[r2SCAN+D3(BJ)] monoclinic Mg3 O6 Sn2 Zn1 (space group Pm), F incorporated on the O sublattice (FO) (next to 1 Mg and 3 Sn), 1 in 24: calculated max. energy gap near E_F = 1.101 eV, calculated energy of the lowest unoccupied state relative to the highest occupied state = 0.000 eV
[HSE06+D3(BJ)] trigonal ordered PtS₀.₈Se₁.₂ (space group P3m1): calculated max. energy gap near E_F = 0.353 eV
[HSE06 hybrid DFT] triclinic As3 Ga2 In1 (space group P1): calculated max. energy gap near E_F = 0.929 eV, calculated energy of the lowest unoccupied state relative to the highest occupied state = 0.929 eV
[HSE06 hybrid DFT] In3P2As (space group Pm), Sb substituting for P (site 3 of 4), 25% Sb: calculated max. energy gap near E_F = 0.305 eV, calculated energy of the lowest unoccupied state relative to the highest occupied state = 0.305 eV
[BEEF-vdW] monoclinic O3 V1 (space group C2/m): calculated max. energy gap near E_F = 1.778 eV, calculated energy of the lowest unoccupied state relative to the highest occupied state = 0.081 eV
[HLE17] monoclinic Al6 As1 P4 Sb1 (space group Pm), Ge incorporated on the P sublattice (GeP) (site 4 of 4), 1 in 16: calculated max. energy gap near E_F = 1.629 eV, calculated energy of the lowest unoccupied state relative to the highest occupied state = 0.000 eV
[HSE06 hybrid DFT] monoclinic Co1 Ge2 Ir1 V2 (space group Pm), W incorporated on the vanadium sublattice (W(V)) (site 2 of 8), 1 in 16: calculated max. energy gap near E_F = 1.261 eV, calculated energy of the lowest unoccupied state relative to the highest occupied state = 0.000 eV
[HSE06 hybrid DFT] trigonal Cs2 La1 Lu1 S4 (space group P3̄m1): calculated max. energy gap near E_F = 3.173 eV, calculated energy of the lowest unoccupied state relative to the highest occupied state = 3.173 eV
[HSE06 hybrid DFT] monoclinic Li3 O4 Ta1 (space group P2/c): calculated max. energy gap near E_F = 6.047 eV, calculated energy of the lowest unoccupied state relative to the highest occupied state = 6.047 eV; vs experiment: Li3 O4 Ta1 (alloy, Fm-3m): band gap 4.65 eV
[TM] monoclinic Au1 Cs1 I4 O12 (space group C2): calculated max. energy gap near E_F = 2.466 eV, calculated energy of the lowest unoccupied state relative to the highest occupied state = 2.466 eV; vs experiment: band gap 2.6 eV
[HISS] orthorhombic Cs2 Li1 O4 P1 (space group Cmc2₁): calculated max. energy gap near E_F = 6.991 eV, calculated energy of the lowest unoccupied state relative to the highest occupied state = 6.991 eV
[HSE06 hybrid DFT] monoclinic Ag2 Cs3 K1 Sb2 (space group Pm), neutral Sb monovacancy (VSb) (9-fold site), 32-atom cell: calculated max. energy gap near E_F = 0.729 eV, calculated energy of the lowest unoccupied state relative to the highest occupied state = 0.217 eV, M_tot per cell = 1 μ_B, highest spin magnetic moment among all atomic sites = 0.062 μ_B
[AM05] rhombohedral Ge1 In2 Ni1 O6 (space group R3): calculated max. energy gap near E_F = 0.563 eV, calculated energy of the lowest unoccupied state relative to the highest occupied state = 0.563 eV
[r2SCAN meta-GGA] Ga2O3 (space group P63/mmc), neutral O vacancy (4-fold site), 40-atom cell: calculated max. energy gap near E_F = 1.872 eV, calculated energy of the lowest unoccupied state relative to the highest occupied state = 1.872 eV; vs experiment: undoped Ga2O3 (C2/m): band gap 4.9 eV (direct)
[HSE06 hybrid DFT] Cu2CdO4 (space group I41/a): calculated max. energy gap near E_F = 1.805 eV, calculated energy of the lowest unoccupied state relative to the highest occupied state = 1.805 eV
[HSE06 hybrid DFT] orthorhombic Ba1 Br1 H1 O1 (space group Pnma), Cl incorporated on the Br sublattice (ClBr), 1 in 8: calculated max. energy gap near E_F = 5.743 eV, calculated energy of the lowest unoccupied state relative to the highest occupied state = 5.743 eV
[ωB97X] monoclinic Pb4 S7 Sn3 (space group Cm), neutral Sn antisite on the Pb site (SnPb) (site 3 of 4), 42-atom cell (remark: doubtful): calculated max. energy gap near E_F = 3.885 eV, calculated energy of the lowest unoccupied state relative to the highest occupied state = 3.885 eV
[HSE06 hybrid DFT] MgCd2HgSe4 (space group Pmm2): calculated max. energy gap near E_F = 1.399 eV, calculated energy of the lowest unoccupied state relative to the highest occupied state = 1.399 eV
[r2SCAN50+SOC] monoclinic As2 In7 P4 Sb1 (space group Cm): calculated max. energy gap near E_F = 1.933 eV, calculated energy of the lowest unoccupied state relative to the highest occupied state = 1.933 eV
[mBJ] scheelite-type ZrSiO₄: calculated max. energy gap near E_F = 5.210 eV, calculated energy of the lowest unoccupied state relative to the highest occupied state = 5.210 eV; vs experiment: ZrSiO4 (body-centred tetragonal, I41/amd): band gap 6.5 eV (approximate experimental value)
[HSE06 hybrid DFT] ordered Sb₂S₀.₅Te₂.₅, P incorporated on the Te sublattice (PTe) (site 3 of 3) in a sheet, 1 in 10: calculated max. energy gap near E_F = 0.574 eV, calculated energy of the lowest unoccupied state relative to the highest occupied state = 0.000 eV
[HSE06 hybrid DFT] CdSiP₂ chalcopyrite, Se incorporated on the Si sublattice (SeSi), 1 in 8: calculated max. energy gap near E_F = 0.890 eV, calculated energy of the lowest unoccupied state relative to the highest occupied state = 0.890 eV; vs experiment: undoped CdSiP2 (chalcopyrite, I-42d): band gap 2.2 eV (298 K)
[HSE06 hybrid DFT] Ga7NP3As3 (space group Cm), Sb substituting for P (site 2 of 3), 1 in 9 (remark: doubtful: the cells may differ in a second way, such as a distortion that only some of them made, so their differences needn't come from the stated change): calculated max. energy gap near E_F = 0.872 eV, calculated energy of the lowest unoccupied state relative to the highest occupied state = 0.872 eV
[HSE06 hybrid DFT] monoclinic F2 Fe1 O2 Sb1 (space group C2/c), Ti incorporated on the Sb sublattice (TiSb), 1 in 6: calculated max. energy gap near E_F = 1.481 eV, calculated energy of the lowest unoccupied state relative to the highest occupied state = 0.180 eV, M_tot per cell = 1 μ_B, highest spin magnetic moment among all atomic sites = 4.291 μ_B
[r2SCAN0] trigonal Ga6 S3 Se2 Te1 (space group P3m1): calculated max. energy gap near E_F = 1.877 eV, calculated energy of the lowest unoccupied state relative to the highest occupied state = 1.877 eV
[HISS] CaZrTeO6 (space group P312): calculated max. energy gap near E_F = 5.606 eV, calculated energy of the lowest unoccupied state relative to the highest occupied state = 5.606 eV
[r2SCAN meta-GGA] triclinic Mo1 N2 Na4 O2 (space group P1̄), neutral O monovacancy (VO) (4-fold site), 36-atom cell: calculated max. energy gap near E_F = 1.887 eV, calculated energy of the lowest unoccupied state relative to the highest occupied state = 1.887 eV
[DFT (PBEsol)] orthorhombic Mo1 Na2 O4 (space group Fddd): calculated max. energy gap near E_F = 4.127 eV, calculated energy of the lowest unoccupied state relative to the highest occupied state = 4.127 eV; vs experiment: Mo1 Na2 O4 (Fd-3m): optical gap 4.57 eV (absorption edge from [F(R)hv]^2 plot, UV-Vis diffuse reflectance)
[HISS] tetragonal Ag2 Mg1 Sn1 Te4 (space group I4̄), Si incorporated on the Sn sublattice (SiSn), 1 in 5: calculated max. energy gap near E_F = 1.654 eV, calculated energy of the lowest unoccupied state relative to the highest occupied state = 1.654 eV
[r2SCAN meta-GGA] monoclinic I4 In1 K2 Na1 (space group P2/m): calculated max. energy gap near E_F = 3.128 eV, calculated energy of the lowest unoccupied state relative to the highest occupied state = 3.128 eV
[HSE06 hybrid DFT] trigonal Al2 As2 In1 P1 (space group P3m1), Sn incorporated on the Al sublattice (SnAl) (site 4 of 4), 1 in 16: calculated max. energy gap near E_F = 0.335 eV, calculated energy of the lowest unoccupied state relative to the highest occupied state = 0.000 eV
[PBE0] BaScAuS3 (space group Cmcm), neutral S vacancy (3-fold site), 36-atom cell: calculated max. energy gap near E_F = 2.910 eV, calculated energy of the lowest unoccupied state relative to the highest occupied state = 2.910 eV